DFT results

Within MACE-MPA-0 (machine-learned potential), In2CTe in R3m (+1% biaxial strain in the (0001) plane) (remark: without LO-TO splitting) is found to have a highest zone-center phonon of 453 cm⁻¹.
A nanosheet of ZrSSe was studied in DFT-LDA (remark: without LO-TO splitting), where its highest zone-center phonon equals 328 cm⁻¹.
Within PET-OMat-S (machine-learned potential), CoNi3B2 in Fmm2 (remark: without LO-TO splitting) is found to have a highest zone-center phonon of 492 cm⁻¹.
Within PET-MAD-S 1.6 (machine-learned potential), A15 Cr3Ir (remark: without LO-TO splitting) is found to have a highest zone-center phonon of 227 cm⁻¹.
Within GGA-PBEsol, Mg2ZnO3 in I4/mmm (+4.5% shear strain between [001] and [110]) (remark: without LO-TO splitting) is found to have a highest zone-center phonon of 558 cm⁻¹.
MgCd2HgTe4 in Pm was studied in SevenNet-0+D3(BJ) (machine-learned potential) (remark: without LO-TO splitting), where its highest zone-center phonon equals 252 cm⁻¹.
Hf3GeO8 in P-43m was studied in GGA-PBEsol (remark: without LO-TO splitting), where its highest zone-center phonon equals 732 cm⁻¹.
A sheet of MoS2 (on the lattice of MoSe2) was studied in GGA-PBE (remark: without LO-TO splitting), where its highest zone-center phonon equals 435 cm⁻¹.
CaPbZr2O6 in P4/mmm was studied in SevenNet-l3i5 (machine-learned potential) (remark: without LO-TO splitting), where its highest zone-center phonon equals 757 cm⁻¹.
Within PW91, KMgAs in P4/nmm (-1.5% biaxial strain in the (100) plane) (remark: without LO-TO splitting) is found to have a highest zone-center phonon of 316 cm⁻¹.
Within EAM (force field), PdAg3 in I4/mmm (+1.5% uniaxial strain along [001]) (remark: without LO-TO splitting) is found to have a highest zone-center phonon of 183 cm⁻¹.
InGaSe2 in R3m was studied in DFT-LDA (remark: without LO-TO splitting), where its highest zone-center phonon equals 272 cm⁻¹.
GaAl2As3 in P3m1 (on the lattice of GaAl2P3) was studied in MACE-MPA-0 (machine-learned potential) (remark: without LO-TO splitting), where its highest zone-center phonon equals 388 cm⁻¹.
Mn2Fe4HgGe in R-3m was studied in SevenNet-l3i5 (machine-learned potential) (remark: not the ground state; doubtful: it relaxed to a cell whose proportions differ from the given one's by over 8%; without LO-TO splitting), where its highest zone-center phonon equals 396 cm⁻¹.
Within GGA-PBE, HfZrO4 in P-4m2 (at 16 GPa) (remark: without LO-TO splitting) is found to have a highest zone-center phonon of 700 cm⁻¹.
SnGeS2 in Pmn21 was studied in rVV10 (remark: without LO-TO splitting), where its highest zone-center phonon equals 295 cm⁻¹.
Within GGA-PBE, lanthanum oxychloride in P4/nmm (on the lattice of YOCl) (remark: without LO-TO splitting) is found to have a highest zone-center phonon of 505 cm⁻¹.
Measurements on CuSO4 (Pnma) find a highest zone-centre phonon of 1195 cm⁻¹ (powder, Raman). Within MACE-MPA-0 (machine-learned potential), copper sulfate in F-43m (remark: without LO-TO splitting) is found to have a highest zone-center phonon of 1014 cm⁻¹.
Sr2PdO3 in Immm was studied in r²SCAN (remark: without LO-TO splitting), where its highest zone-center phonon equals 628 cm⁻¹.
A nanosheet of zinc oxide was studied in DFT-LDA (remark: without LO-TO splitting), where its highest zone-center phonon equals 418 cm⁻¹.
hafnium germanate in P-421m was studied in GGA-PBEsol (remark: without LO-TO splitting), where its highest zone-center phonon equals 812 cm⁻¹.
Within GGA-PBE, HgZnS2 in P3m1 (remark: without LO-TO splitting) is found to have a highest zone-center phonon of 307 cm⁻¹.
Within MACE-MPA-0 (machine-learned potential), TaNb4P5 in C2/m (remark: without LO-TO splitting) is found to have a highest zone-center phonon of 388 cm⁻¹.
Experiment gives unstrained Ge (diamond cubic, Fd-3m) a highest zone-centre phonon of 300.5 cm⁻¹ (300 K, micro-Raman spectroscopy). 4H-Ge in P63/mmc (-1.5% biaxial strain in the (0001) plane) was studied in GFN1-xTB (tight binding) (remark: without LO-TO splitting), where its highest zone-center phonon equals 242 cm⁻¹.